DFT results

GGA-PBE run on ordered PtGe₀.₅Si₀.₅(010) slab in Pmc2₁, 12.2 Å thin film finished: work function = 4.6 eV
PBE+D3(BJ) run on ZrSSe in P3m1, sheet, 1 layer finished: cleavage energy Ecl = 0.4 J m⁻²
r²SCAN run on MgO in Fm-3m, F substituting for O, 3.7% F finished: calculated widest gap in the density of states around EF = 5.338 eV, calculated energy gap between occupied and unoccupied states = 0.000 eV [measured: undoped MgO (rock salt, Fm-3m): band gap 7.7 eV]
GGA-PBE run on WGeSi(100) slab in I4mm, 4.9 Å thin film finished: work function = 4.8 eV
PBE+D3(BJ) run on MgCaCl₄ in P2/m finished: calculated bandgap energy = 5.0 eV
GGA-PBEsol run on Be₃Cu(001) slab in C2/m, 6.4 Å thin film (remark: doubtful: it includes the strain energy of another functional's geometry) finished: E_surf = 2.3 J m⁻²
rSCAN run on ordered W₀.₅Mo₀.₅Si₂(110) slab in Cmme, 3.9 Å thin film finished: work function = 5.1 eV
MACE-MPA-0 (machine-learned potential) run on CuZnO2 in P3m1, neutral Cu vacancy, 36-atom cell, from the pure elements finished: energy of formation = 1.5 eV
GGA-PBE run on CaCu5-type YNi₅, point defect Ca_Y, substituted fraction x = 1/6 finished: DOS near EF (about ±0.4 eV) = 1.141 states/eV per atom, DOS spin polarization near EF = -34.12 %, total spin moment ms of the cell = 9.557 μ_B, maximum site-projected spin moment = 0.403 μ_B
GGA-PBEsol run on Sc2InN3 in P-3m1, O substituting for N (next to 6 Sc), 1 in 12 finished: lattice parameter along the a axis = 3.211 Å, lattice parameter c = 7.787 Å, mean dopant-site bond length (CN = 6) = 2.286 Å, lattice volume change on a per-atom basis = -0.203 %
GGA-PBEsol run on NbSi₃C₄ in P3m1 finished: E_form = -0.1 eV atom⁻¹
r2SCAN+D4 run on ordered Sb₂Se₀.₅S₂.₅ in Cm, 2D form, 2 ML finished: calculated bandgap energy = 0.5 eV
SevenNet-0+D3(BJ) (machine-learned potential) run on Mg₂CdZnS₄ in P3m1 finished: isotropic shear modulus μ (Hill approximation) = 19.23 GPa, Young's modulus (Voigt–Reuss–Hill average) = 52.24 GPa, elastic stiffness coefficient c11 = 89.21 GPa, elastic stiffness coefficient c12 = 50.63 GPa, elastic stiffness coefficient c13 = 44.43 GPa, elastic stiffness coefficient c33 = 96.41 GPa
GGA-PBEsol run on Ta₂BP, thin film exposing the (112̄0) face, approximately 8 Å thick, indexed in the unit cell of the ordered structure finished: DOS near EF (about ±0.2 eV) = 0.562 states/eV per atom
GGA-PBE run on L21 LuCu₂In finished: lattice parameter along the a axis = 6.572 Å, crystal density = 9.754 g cm⁻³, nearest-neighbor distance averaged over all atoms = 2.846 Å, shortest interatomic contact = 2.846 Å [measured: a = 6.509 Å (MnCu2Al type)]
PET-OMAD-S (machine-learned potential) run on HfZrTi2O8 in I-4 finished: cell volume per atom = 11 A^3/atom
GGA-PBE run on Si₂CGe in R3m finished: E_form = 0.4 eV atom⁻¹
r2SCAN+D3(BJ) run on In2TeS, sheet (remark: doubtful: it includes the strain energy of another functional's geometry) finished: E_form = -0.5 eV atom⁻¹
HSE06@PBE run on B1 AlN(001) slab, 6.1 Å thin film finished: electron affinity (EA) = 1.3 eV [measured: AlN (phase not stated): electron affinity 1.9 eV (clean surface, approximate)]
PET-OMat-S (machine-learned potential) run on AuCuSnBi in Pmm2 finished: isotropic shear modulus μ (Hill approximation) = 15.56 GPa, Young's modulus (Voigt–Reuss–Hill average) = 43.50 GPa, ν_VRH = 0.398
GGA-PBEsol run on Nb₂CN(112̄0) slab in P3̄m1, 10.5 Å thin film finished: DOS near EF (about ±0.2 eV) = 0.560 states/eV per atom
r²SCAN run on orthorhombic CaCl2 in Pnnm finished: lattice parameter along the a axis = 6.259 Å, unit-cell edge length b = 6.493 Å, lattice parameter c = 4.160 Å [measured: a = 6.261, b = 6.429, c = 4.167 Å (298 K, X-ray powder diffraction, on the paper's own axes)]
HSEsol run on ordered SnS₀.₅Se₀.₅ in Pmn2₁ finished: calculated widest gap in the density of states around EF = 1.143 eV, calculated energy gap between occupied and unoccupied states = 1.143 eV
HSE run on α-cristobalite SiO₂(001) slab, 5.2 Å thin film finished: valence band maximum below the vacuum level = 9.0 eV [measured: SiO2 (amorphous): ionisation energy 9.4 eV]